Simulation summary

Compound; Symmetry; System; Method; Remark; Result; expt.
BaMgSiS4; No. 23; -; HSE06 hybrid DFT; -; calculated smallest direct gap 4.43 eV; -
Cr3RuO6(OH)2; No. 12; -; r2SCAN meta-GGA; -; "maximum magnetic moment on an individual atom 2.33 Bohr magnetons; magnetization 0.57 T; magnitude of the spin polarisation P at the Fermi energy 100 %"; -
LiBH4; No. 62; -; r2SCAN meta-GGA; -; "calculated density 0.70 g/cm³; energy relative to the most stable decomposition products -63 meV per atom; cohesive energy E_c 3.23 eV atom⁻¹"; density = 0.67 g/cm³
AgPdF6; No. 2; -; r2SCAN meta-GGA; -; E_f -1.42 eV atom⁻¹; -
RbLa(O2)2; No. 140; ISPIN = 1; HSE06 hybrid DFT; -; calculated bandgap 5.14 eV; -
Sr3Fe2O5Cl2; No. 139; -; r2SCAN+U; -; magnetic moment per atom 0.00 Bohr magnetons per atom; -
CrSbTe; Pmn21; -; r2SCAN+rVV10; -; magnetic moment per atom 1.00 Bohr magnetons per atom; -
DyPdGa2; No. 63; -; DFT (PBE); -; E_f -0.80 eV atom⁻¹; -
ordered CsI0.8Br0.2; No. 83; -; r2SCAN+rVV10; -; volume 45.1 Å3/atom; -
hexagonal Eu(OH)3; -; U: 5, valence: 3; r2SCAN+U, with Eu³⁺ and U = 5 eV; -; "uppermost filled 4f level position calculated with r2SCAN + Hubbard U -3.6 eV; energy position of the first unoccupied 4f state from r²SCAN+U 2.3 eV"; -
La5CSb3; No. 193; -; r2SCAN meta-GGA; -; magnetic moment per atom 0.00 Bohr magnetons per atom; -
reidite (ZrSiO4); No. 88; -; r2SCAN meta-GGA; -; "calculated density 5.15 g/cm³; energy relative to the most stable decomposition products 69 meV per atom; cohesive energy E_c 6.97 eV atom⁻¹"; density = 5.16 g/cm³ (reidite, scheelite type)
SrCaMnP2; No. 9; -; r2SCAN meta-GGA; -; "maximum magnetic moment on an individual atom 3.88 Bohr magnetons; magnetization 0.00 T; magnetic energy difference ΔE = E_other − E_FM (lowest-energy other order) -129 meV per magnetic atom"; -
Rb3Ag(CN)2; No. 164; -; r2SCAN meta-GGA; -; volume 26.4 Å3/atom; -
V3Mo2F12; No. 162; -; r2SCAN+U; the magnetic order is undecided; "maximum magnetic moment on an individual atom 2.27 Bohr magnetons; magnetization 0.14 T; magnetic energy difference ΔE = E_other − E_FM (lowest-energy other order) -58 meV per magnetic atom"; -
Ba2MnPoO6; Fm-3m; -; r2SCAN+U; -; "maximum magnetic moment on an individual atom 2.85 Bohr magnetons; magnetization 0.00 T; magnetic energy difference ΔE = E_other − E_FM (lowest-energy other order) -29.8 meV per magnetic atom"; -
V3O4; P-1; -; r2SCAN+U; -; volume 10.4 Å3/atom; -
wurtzite MgS; -; gap: HSE06, wavelength: 589, thickness: 500; r2SCAN meta-GGA; -; calculated E_P at the smallest direct gap 3.94 eV; -
Co4F11; P1; -; r2SCAN+U; -; magnetic moment per atom 0.07 Bohr magnetons per atom; -
HBO2; Cmc21; -; r2SCAN+rVV10; -; volume 6.2 Å3/atom; HBO2 (P21/c): volume = 8.79 Å³/atom (183 K, diffraction)
CsRbSnI6; P-4n2; -; r2SCAN+rVV10; -; "calculated density 4.74 g/cm³; energy relative to the most stable decomposition products -2 meV per atom; cohesive energy E_c 2.58 eV atom⁻¹"; -
CsFe2F7; No. 123; -; r2SCAN+U fit to orders; -; "spin-wave bandwidth from exchange constants fitted to magnetic orderings 53 meV; Curie-Weiss temperature from energy mapping -539 K; magnon speed from a fit to the energies of magnetic configurations 20.3 km/s; MFA antiferromagnetic transition temperature T_N by energy-mapping analysis 517 K"; -
CsYF3; No. 221; -; r2SCAN meta-GGA; -; "calculated density 4.72 g/cm³; energy relative to the most stable decomposition products 349 meV per atom; cohesive energy E_c 4.74 eV atom⁻¹; electronic density of states at the Fermi level N(E_F) 0.55 per eV per atom"; -
SrGeB2Se6; No. 1; -; HSEsol; -; "calculated smallest direct gap 2.72 eV; calculated density 4.97 g/cm³; energy relative to the most stable decomposition products 8 meV per atom"; -